Task: estimate the HSEsol result for CsBi4Te6 (C2/m).
Answer: calculated smallest valence-to-conduction band gap at the same k-point 0.776 eV and direction-averaged hole mass mh (harmonic mean) 0.181 mₑ
In the lab, it shows a band gap of 0.1 eV (powder, 295 K, infrared diffuse reflectance).

Task: estimate the LDA result for C4H3N3 (#7) (uniaxially strained by +4.5% along [001]).
Answer: calculated smallest valence-to-conduction band gap at the same k-point 4.415 eV

Task: estimate the DD-RSH-CAM result for CsKTeF6 (#149).
Answer: calculated smallest valence-to-conduction band gap at the same k-point 8.461 eV and median optical transition energy E_med 15.82 eV

Task: estimate the r2SCANh result for N (Immm) (at 4.5 GPa).
Answer: calculated smallest valence-to-conduction band gap at the same k-point 8.641 eV and median optical transition energy E_med 12.51 eV
In experiments on N2 (Pa-3), the optical gap is 8.5 eV (film, 6 K, VUV absorption).

Task: estimate the HSE06 result for Na2Li2TiS2O2 (#12) (pressure: 12 GPa).
Answer: calculated smallest valence-to-conduction band gap at the same k-point 1.050 eV and median optical transition energy E_med 6.043 eV

Q: What does r2SCAN give for CsTlSnF6 (#149)?
A: The calculated smallest valence-to-conduction band gap at the same k-point is 5.393 eV.

Q: What does MS1 give for ZrGeSeTe3 (#36)?
A: The calculated smallest valence-to-conduction band gap at the same k-point is 0.678 eV.

Task: estimate the LDA result for NaLiZnSe2 (P3m1).
Answer: calculated smallest valence-to-conduction band gap at the same k-point 0.919 eV